When W<sub>2</sub>MoReTe<sub>8</sub> (Pm) is calculated with PBE+D3(BJ), the unit-cell parameter a is 6.295 angstrom, the unit-cell edge length b is 3.447 angstrom, the cell length c is 13.61 angstrom, the ρ<sub>calc</sub> is 9.433 g/cm3, the average nearest-neighbour interatomic distance is 2.718 angstrom and the angle β between the conventional lattice vectors a and c is 94.98 deg. We ran PET-MAD-S 1.6 (machine-learned potential) on hcp Ir (P63/mmc) and found that its atomic volume is 14 Å³/atom. When Ir (Fm-3m) is measured, the volume is 14.15 Å³/atom (diffraction). We ran GLLB-SC on TiO<sub>2</sub> (P4<sub>2</sub>/mnm) (at the lattice parameters of GeO<sub>2</sub>) and found that its calculated bandgap energy is 4.0 eV. As measured, unstrained TiO2 (rutile, P42/mnm) has a band gap of 3.0 eV (bulk). When ordered Hf<sub>0.5</sub>Ti<sub>0.5</sub>N (P4/mmm) is calculated with PBE, the Debye temperature derived from elastic moduli is 626.9 K.